SrCsSb in P4/nmm, tetragonal
functional: DD-RSH-CAM
calculated band gap E_g: 2.24 eV

AuRa2O3(010) slab in Immm, orthorhombic, 8.9 Å film
functional: HSE06
calculated band gap E_g: 2.60 eV

AsSeCl in P3m1, sheet, 3 layers
functional: rSCAN
calculated band gap E_g: 0.00 eV

BiSnNi(11-20) slab in R-3m, rhombohedral, 4.2 Å film
functional: r²SCAN
calculated band gap E_g: 0.00 eV

Ag2Mn2AsS6 in C2/m, monoclinic
functional: HSE12
remark: not the ground state
calculated band gap E_g: 0.00 eV

cubic WCaBa2O6(110) slab, 11.8 Å film
functional: HISS+SOC
calculated band gap E_g: 4.58 eV
experiment: bulk WCaBa2O6 (I4/m): optical gap 3.6 eV (at room temperature, from the onset of optical absorption)

AgCsBr2 in P4/nmm, tetragonal
functional: PBEsol
calculated band gap E_g: 1.69 eV

AuAg6In2 in C2/m
functional: GAM
calculated band gap E_g: 0.00 eV

In3Mg4(0001) slab in P6_3/m, hexagonal, 13.2 Å film
functional: HISS
calculated band gap E_g: 0.00 eV

Na5H4F in C2/m, monoclinic
functional: MS-B86bl
calculated band gap E_g: 4.60 eV

NbSc2Si2 in P4/mbm, tetragonal
functional: HSE06
calculated band gap E_g: 0.00 eV

InNiNb4C2 in P-6m2, hexagonal
functional: HSE06
calculated band gap E_g: 0.00 eV

Pb2SrF6 in Immm, orthorhombic
functional: PBEsol
calculated band gap E_g: 4.43 eV

MoW4Ta3(110) slab in P4/mmm, tetragonal, 6.8 Å film
functional: r2SCAN+SOC
calculated band gap E_g: 0.00 eV

PdPtTe3Se in P3m1, trigonal, atomically thin sheet, 2 layers
functional: HSE06+D3(BJ)
calculated band gap E_g: 0.00 eV

IrK2O4(001) slab in C2/m, monoclinic, 11.6 Å film
functional: BEEF-vdW
calculated band gap E_g: 0.00 eV

Pt6Y2P(0001) slab in R-3m, rhombohedral, 17.0 Å film
functional: PBEsol
calculated band gap E_g: 0.00 eV

Li2S(11-20) slab in P6_3/mmc, hexagonal, 9.7 Å film
functional: HSE06@PBE
calculated band gap E_g: 4.20 eV

GaCuLaCa(110) slab in F-43m, cubic, 12.8 Å film
functional: HSE06
calculated band gap E_g: 0.00 eV

KBS2(11-20) slab in R-3c, rhombohedral, 7.8 Å film
functional: HSE06
calculated band gap E_g: 3.88 eV

La4N2O3 in C2/m, (010) surface, 3.7 Å film
functional: HSE12
calculated band gap E_g: 2.40 eV

CuNb2, film with its surfaces parallel to the (001) planes, about 9 Å thick, with V for the outermost Nb
functional: LDA
calculated band gap E_g: 0.00 eV

Mn6V5Si(010) slab in Cmmm, orthorhombic, 18.0 Å film
functional: r²SCAN
remark: doubtful
calculated band gap E_g: 0.00 eV

Sr2CoOsO6 in I4/m, (100) surface, 8.2 Å film
functional: HSE06
calculated band gap E_g: 0.00 eV

NiCo10Fe in Pmm2, orthorhombic
functional: HSEsol
calculated band gap E_g: 0.00 eV

SnMg2Ge2O8 in C2/m, monoclinic
functional: HSE12s
calculated band gap E_g: 5.09 eV

ZnSnTe2 in Pmmn, orthorhombic
functional: HSE06
calculated band gap E_g: 0.00 eV

AlB2, film with its surfaces parallel to the (10-11) planes, about 10 Å thick
functional: HSE06
calculated band gap E_g: 0.00 eV

Mo4VSi3, film with its surfaces parallel to the (101) planes, about 11 Å thick (on the ordered crystal's own axes), with Nb for the outermost Mo
functional: HISS
calculated band gap E_g: 0.00 eV

PdCa3(010) slab in Pnma, orthorhombic, 9.6 Å film
functional: HSE06
calculated band gap E_g: 0.00 eV

AlNi2V(110) slab in P4/mmm, tetragonal, 5.6 Å film
functional: HSE06
calculated band gap E_g: 0.00 eV
experiment: bulk AlNi2V (Heusler, Fm-3m): band gap 0 eV (a metal, no gap)

FeNi4Al3 in Cmmm
functional: MS-PBEl
remark: not the ground state
calculated band gap E_g: 0.00 eV